Computed values

Q: What does DFT (PBE) give for the (11-20) surface of LuF3 [P-3m1] (3.9 Å film)?
A: The E_vac − E_CBM is 2.33 eV.

Task: estimate the DFT (PBEsol) result for cubic ordered Y2Mg0.5Zn0.5S4 [F-43m].
Answer: volumetric mass density 3.546 g/cc, mean distance to the closest neighbouring atom 2.502 Å, lattice parameter a 10.96 Å, average distance from Zn to its 4 nearest neighbors 2.392 Å and average distance from Mg to its 4 nearest neighbors 2.461 Å

Q: What does PBE+D3(BJ) give for rhombohedral dibismuth triselenide [R-3m]?
A: The lattice parameter a is 4.141 Å, the unit cell dimension c is 28.38 Å, the volumetric mass density is 7.741 g/cc, the mean distance to the closest neighbouring atom is 2.903 Å and the mean interlayer spacing ⟨d⟩ is 9.459 Å.
Experiment gives it a = 4.15, c = 28.55 Å (X-ray diffraction) and a density of 7.51 g/cm³ (tetradymite).

Task: estimate the DFT (PBEsol) result for MnP-type nickel monosilicide [Pnma].
Answer: atomic volume 11.8 A^3/atom
Experimentally, it has a volume of 12.09 Å³/atom (diffraction).

Q: What does DFT (PBEsol) give for a hexagonal Mg2PCl(11-20) slab [P-6m2] (d_slab = 9.0 Å)?
A: The calculated energy gap is 1.75 eV.

Q: What does AM05 give for zinc-blende HgSe [F-43m]?
A: The compression modulus is 50 GPa.
Experiment gives it a bulk modulus of 51.66 GPa (ultrasonic elastic constants).

Q: What does DFT (LDA) give for an isolated sheet of orthorhombic ReMoS4 [Pmma] (number of layers: 2)?
A: The near-Fermi-level density of states (DOS, window half-width ≈ 0.2 eV) is 0.463 states/eV per atom.

Task: estimate the r2SCAN+SOC result for orthorhombic W3GeSi5 [Fmm2] (remark: doubtful: it includes the strain energy of another functional's geometry).
Answer: formation energy from the elements -0.20 eV per atom

Task: estimate the DFT (PBE) result for a rhombohedral YbBaPBr(11-20) slab [R3m] (d_slab = 6.7 Å) (remark: 4f levels left out).
Answer: E_vac − E_CBM 2.43 eV

Q: What does DFT (r2SCAN) give for perovskite sodium metaantimonate?
A: The lattice parameter a is 5.462 Å, the lattice parameter b is 7.672 Å, the unit cell dimension c is 5.383 Å, the volumetric mass density is 5.675 g/cc, the mean distance to the closest neighbouring atom is 2.041 Å and the minimum interatomic distance is 1.978 Å.
As measured, it has a = 5.438, b = 7.662, c = 5.382 Å (diffraction, on the paper's own axes). As measured, NaSbO3 (brizziite, R-3) has a density of 4.82 g/cm³ (specific gravity).

Task: estimate the DFT (r2SCAN) result for a delafossite copper(I) gallium oxide(11-20) slab [R-3m] (d_slab = 5.9 Å).
Answer: mean distance to the closest neighbouring atom 1.852 Å, slab thickness between the outermost nuclei 4.569 Å and minimum interatomic distance 1.832 Å

Task: estimate the DFT (PBEsol) result for CrNbO4 [I41md].
Answer: largest local spin magnetic moment μ_spin 2.263 Bohr magnetons

Q: What does rev-vdW-DF2 give for 1T-chromium ditelluride [P-3m1]?
A: The near-Fermi-level density of states (DOS, window half-width ≈ 0.2 eV) is 0.508 states/eV per atom, the mean Fermi speed is 5.170 10⁵ m/s, the degree of spin polarisation around E_F is 48.85 % and the largest local spin magnetic moment μ_spin is 2.671 Bohr magnetons.

Task: estimate the DFT (PBEsol) result for an orthorhombic Sn2La(100) slab [Cmmm] (d_slab = 9.1 Å).
Answer: surface energy 0.86 J/m^2

Task: estimate the DFT (PBEsol) result for rhombohedral GaInO3 [R3c].
Answer: volumetric mass density 6.981 g/cc, mean distance to the closest neighbouring atom 1.979 Å, lattice parameter a 5.268 Å, unit cell dimension c 13.81 Å, average distance from Ga to its 6 nearest neighbors 2.025 Å and average distance from In to its 6 nearest neighbors 2.184 Å

Q: What does optB88-vdW give for a sheet of BiSbSeTe2 [P2/m] (1 layer)?
A: The formation energy from the elements is -0.20 eV per atom.